First-principles data

* CoPtNi2 (P4/mmm): SCAN net moment 1.01 μB per atom
* CuNb2 (P4/nmm, no. 129), on the lattice of Nb2Au: r2SCAN mean distance to the nearest neighbour 2.816 Å, mean distance from the Cu site to its 14 nearest neighbours 2.977 Å
* NaRbCsP (P63mc, no. 186): PBEsol energy of formation -0.24 eV per atom
* ZnMn2Au (I-4m2, no. 119): PBEsol+DMFT (remark: not the ground state) largest lasting moment of a d shell in the paramagnet 3.613 μB, largest instantaneous moment of a d shell 3.727 μB
* Ga3In3Y2As8 (P3m1, no. 156): r2SCAN (remark: doubtful: the gap is so narrow that the bands may be inverted) mean electron mass 0.06 electron masses
* TbSBr (Pmmn, no. 59): LDA (VWN) (remark: not the ground state) density of states within about 0.2 eV of the Fermi level 4.877 states/eV per atom, spin polarisation near the Fermi level -100 %, largest spin moment on one atom 5.870 μB
* Ga5In3Se5S3 (P3m1, no. 156), at 4 GPa: HISS calculated band gap 1.74 eV
* SnAu2STe2 (P3m1, no. 156), on the lattice of In2SnSTe2: WC (remark: doubtful: a control may not isolate what it is meant to, or may not be quite as described) density of states within about 0.2 eV of the Fermi level 0.548 states/eV per atom
* ScGaK2O4 (P2/m, no. 10): HSE06 energy of formation -2.27 eV per atom
* Ba4AsP11 (P1): HSE06 (remark: without LO-TO splitting) top optical phonon 478 cm⁻¹
* Sb2Te3 (Cm): PET-OMAD-S+D3(BJ) (machine-learned potential) volume 30.1 Å³ per atom [experimental value: Sb2Te3 (R-3m): volume 31.24 Å³/atom (diffraction)]
* MgZn2Se3 (P31m), on the lattice of MgZn2S3: PBEsol calculated smallest direct gap 2.105 eV
* ZrGeO4 (I-4m2): PBEsol lowest optical phonon at the zone centre (negative if imaginary) 152.7 cm⁻¹, mean electronic relative permittivity 4.423, long-wavelength refractive index (mean over directions) 2.103, birefringence (extraordinary less ordinary index) 0.022
* IrRu2W (P4/mmm, no. 123): PBEsol volume 14.0 Å³ per atom
* calcium hafnate (R-3, no. 148): r2SCAN density 6.561 g/cm³, mean distance to the nearest neighbour 2.095 Å, lattice constant a 5.541 Å, lattice constant c 15.22 Å, mean distance from the Hf site to its 6 nearest neighbours 2.102 Å
* Sb2SO6 (C2/c, no. 15), -2.25% biaxial strain in the (010) plane, other dimensions held: PBE0-1/3 calculated smallest direct gap 5.774 eV